According to DFT (PBEsol), Pb$_2$HgS$_2$Cl$_2$ (space group No. 12) (+1% (001) biaxial strain) (remark: doubtful: it relaxed to a cell whose proportions differ from the given one's by over 8%) has a conduction-band effective mass of 0.50 m0.
According to mBJ, Sr2LuInTe4 (space group P2/m) has a strong optical absorption onset E$_{onset}$ at 10 μm⁻¹ of 2.197 eV, a reflectance (589 nm) of 29.20 %, a refractive index at 589 nm of 3.298, an extinction coefficient at 589 nm of 0.397, a refractive index at 193 nm of 1.011 and an extinction coefficient at 193 nm of 2.022.
According to r2SCAN+D3(BJ), C$_{20}$H$_{17}$N$_3$O$_3$ (space group No. 1) (remark: doubtful) has a conduction-band effective mass of 4.55 m0.
According to HSE06 hybrid DFT, FeB-type HfSi (space group Pnma) has a density of states N(E) averaged over approximately E$_F$ ± 0.2 eV of 0.158 states/eV per atom.
According to DFT (PBEsol), VFePdNi (space group No. 10) has a net spin moment of 0.6 μ_B/atom.
According to r2SCAN+rVV10, α-tetrathiafulvalene (C$_6$H$_4$S$_4$) (space group No. 14) has an E$_f$ of 0.1 eV per atom. Experimentally, it has a formation enthalpy of 290.8 kJ/mol, or 0.2153 eV/atom (from the enthalpy of combustion).
According to HSE06 hybrid DFT, Ir7Ni (space group Fm-3m) has a net spin moment of 0.3 μ_B/atom.
According to HSE12s, Ca$_2$BiI (space group No. 74) (remark: doubtful: it includes the strain energy of another functional's geometry) has an energy relative to the ordered R$\bar{3}$m structure of 38.11 meV/atom.
At the DFT (PBEsol) level, ZrPt$_5$Co$_2$ (space group No. 139) shows a v$_t$ (polycrystal) of 2.505 km s⁻¹ and a Debye characteristic temperature from elastic data of 342.0 K.
At the DFT-LDA level, WTi$_2$Si$_3$ (space group No. 38) (remark: doubtful: it includes the strain energy of another functional's geometry) shows an E$_f$ of -0.4 eV per atom.
According to DFT (PBEsol), Ti3Ru4Zn (space group R-3m) has a mass per unit volume of 9.196 g/cm^3, an average nearest-neighbor distance ⟨d$_{NN}$⟩ of 2.571 Å, an a of 4.294 Å, a unit-cell edge length c of 20.81 Å and an avg. 1NN shell distance (Ti site) of 2.752 Å.
At the HSE06 hybrid DFT level, Li$_3$GdSb$_2$ (space group No. 164) (remark: doubtful: it includes the strain energy of another functional's geometry) shows an E$_f$ of -1.0 eV per atom.
At the PET-OMat-S (machine-learned potential) level, Pt$_4$Cu$_3$Ag$_2$ (space group No. 44) shows an E$_f$ of 0.0 eV per atom.
At the r2SCAN meta-GGA level, NiFe$_3$O$_6$ (space group No. 65) (-1.5% [001] uniaxial strain) shows a net spin moment of 0.5 μ_B/atom.
At the GW (G0W0 from r2SCAN) level, AsSb$_3$S$_3$Te$_3$ (space group No. 6) shows a calculated direct band gap of 0.489 eV.
According to MS-PBEl, C$_{10}$Br$_8$N$_2$ (space group No. 14) (remark: doubtful) has a conduction-band effective mass of 2.92 m0.